According to LDA, Ge$_{2}$Si$_{4}$C (Cm) has a mean atomic volume of 17 Å^3/atom.
At the SevenNet-l3i5 (machine-learned potential) level, Sr$_{2}$SbH (P4/mmm) shows a G$_{Hill}$ of 15.77 GPa, a Young's modulus (Voigt–Reuss–Hill average) of 40.23 GPa, a second-order elastic constant C$_{11}$ of 45.06 GPa, a second-order elastic constant C$_{12}$ of 20.64 GPa, a second-order elastic constant C$_{13}$ of 19.67 GPa and a second-order elastic constant C$_{33}$ of 60.33 GPa.
According to LDA, PbCdSe$_{2}$ (R$\bar{3}$m) (remark: doubtful: the gap is so narrow that the bands may be inverted) has a conduction-band effective mass of 0.19 m_e.
At the SCAN level, K$_{2}$SnCl$_{6}$ (Fm$\bar{3}$m) (at 1 gigapascals) shows a calculated VBM–CBM gap of 2.8 eV.
At the rVV10 level, TiSTe (P3m1) shows a D(E) averaged from about 0.4 eV below to about 0.4 eV above E$_{F}$ of 0.471 states/eV per atom.
According to PBE+D3(BJ), ZnSiSb$_{2}$ (R3m) has a D$_{calc}$ of 5.101 g/cm³, an average distance from each atom to its closest neighbor of 2.579 Å, a lattice parameter a of 4.279 Å, a c of 20.75 Å and an average Zn-site bond length (3 nearest neighbors) of 2.549 Å.
According to PET-MAD-S 1.6 (machine-learned potential), PbZnS$_{2}$ (P3m1) (remark: doubtful: the cell is unstable against strain in DFT) has a second-order elastic constant C$_{11}$ of 73.75 GPa, a second-order elastic constant C$_{12}$ of 33.13 GPa, a second-order elastic constant C$_{13}$ of 21.32 GPa, a second-order elastic constant C$_{33}$ of 53.47 GPa and a second-order elastic constant C$_{44}$ of -29.87 GPa.
At the PBEsol level, AuCu3-type LaPd$_{3}$ (-3% (001) biaxial strain, out-of-plane dimension fixed) shows an average distance from each atom to its closest neighbor of 2.847 Å, a min. La–1NN distance of 2.847 Å and a distance from La to its farthest first-shell neighbor of 2.891 Å.
According to PET-OMAD-S (machine-learned potential), Hf2GeSiO8 (Pmmm) has a lowest zone-centre optic mode frequency (negative when imaginary) of -63.75 1/cm.
At the PBEsol level, 2H delafossite AlCuO$_{2}$ (at 3 gigapascals) shows a conduction-band effective mass of 0.67 m_e.
According to PBE, TiNb2N3 (I4/mmm) (-2% uniaxial strain along [110]) has a mean atomic volume of 10 Å^3/atom.
According to SevenNet-0 (machine-learned potential), K5NI2 (P4/mmm) (remark: without LO-TO splitting) has a highest Γ-point phonon frequency of 201 1/cm.
At the PBEsol level, LuGa$_{2}$AlO$_{6}$ (R3) shows a hole effective mass m$_{h}$* harmonically averaged over directions of 1.986 m_e.
According to GW (G0W0 from PBE), cubic CdTe (+1% (110) biaxial strain, out-of-plane dimension fixed) has a calculated VBM–CBM gap of 1.4 eV. In the lab, unstrained CdTe (F-43m) shows a band gap of 1.5 eV (bulk).
At the PBEsol level, gray selenium (Se) shows a calculated VBM–CBM gap of 0.4 eV. Experiment gives it a band gap of 1.74 eV.
According to MACE-MPA-0 (machine-learned potential), Pt$_{2}$RuNiSi$_{4}$ (Pm) has an E$_{form}$ of -0.6 eV atom⁻¹.
According to PBE, TiSi$_{3}$O$_{8}$ (R3m) has a mean atomic volume of 19 Å^3/atom.
At the PBE level, HfZrTiN$_{3}$ (P3m1) ((0001) in-plane biaxial strain of +0.75%) shows a lattice parameter a of 3.192 Å, a c of 7.665 Å, a D$_{calc}$ of 8.828 g/cm³, an average distance from each atom to its closest neighbor of 2.219 Å, a min. Zr–1NN distance of 2.268 Å and a distance from Zr to its farthest first-shell neighbor of 2.316 Å.
At the PET-MAD-S 1.6 (machine-learned potential) level, SiO$_{2}$ (I4$_{1}$/amd) shows a mean atomic volume of 9 Å^3/atom. When SiO2 (P3221) is measured, the volume is 12.57 Å³/atom (diffraction).
At the r2SCAN level, MgZn4O5 (C2/m) (+2.25% uniaxial strain along [001]) shows a mean atomic volume of 10 Å^3/atom.
At the HSE06@PBE level, tetragonal ZrO$_{2}$ ((110) in-plane biaxial strain of -2%) shows a calculated VBM–CBM gap of 5.9 eV. Experiment gives unstrained ZrO2 (tetragonal, P42/nmc) a band gap of 5.8 eV.
According to PBE, Mn$_{3}$S$_{4}$ (Fd$\bar{3}$m) (remark: not the ground state) has a D(E) averaged from about 0.4 eV below to about 0.4 eV above E$_{F}$ of 0.784 states/eV per atom, a spin polarization ratio near the Fermi energy of 7.59 % and a largest atomic spin magnetic moment of 4.019 μ_B.
According to PBE, Sr$_{2}$OsGeO$_{6}$ (Fm$\bar{3}$m) has an E$_{form}$ of -1.9 eV atom⁻¹.
According to r2SCAN, TiTa$_{2}$ (Fd$\bar{3}$m) (constrained to the HfTa$_{2}$ lattice) has a calculated VBM–CBM gap of 0.0 eV.
According to PET-OMAD-S (machine-learned potential), TiRuV$_{4}$W$_{2}$O$_{20}$ (Pm) (-1.2% [001] uniaxial strain) has a total energy per atom referenced to zero strain of 0.728 meV per atom and an axial stress under uniaxial loading (tensile positive) of -1.202 GPa.
At the PBEsol level, K$_{2}$TlInO$_{2}$Se$_{2}$ (Pmm2) (under +1.2% shear between [100] and [001]) shows a D(E) averaged from about 0.4 eV below to about 0.4 eV above E$_{F}$ of 0.204 states/eV per atom, a total energy per atom referenced to zero strain of 0.003 meV per atom and a shearing stress of -0.005 GPa.
According to LAK, YNbAs2Cl2 (P-6m2) has a D(E) averaged from about 0.2 eV below to about 0.2 eV above E$_{F}$ of 0.693 states/eV per atom.
At the LDA level, Pb$_{2}$CoWS$_{6}$ (Fm$\bar{3}$m) (at 8 gigapascals) shows a magnetization M of 0.1 μB per atom.
At the r2SCAN level, AgTaS$_{3}$ (R3c) (remark: without LO-TO splitting) shows a highest Γ-point phonon frequency of 461 1/cm.
According to GLLB-SC, ordered ZnS$_{0.5}$Se$_{0.375}$Te$_{0.125}$ (P3m1) has a conduction-band effective mass of 0.15 m_e.
At the PBE level, CdSTe$_{4}$ (Pmn2$_{1}$) shows a D(E) averaged from about 0.4 eV below to about 0.4 eV above E$_{F}$ of 0.547 states/eV per atom.
At the PBEsol+D3 level, a 2D slab of BiCl$_{3}$ (-2.4% in-plane biaxial strain) shows a VBM depth below vacuum of 7.5 eV.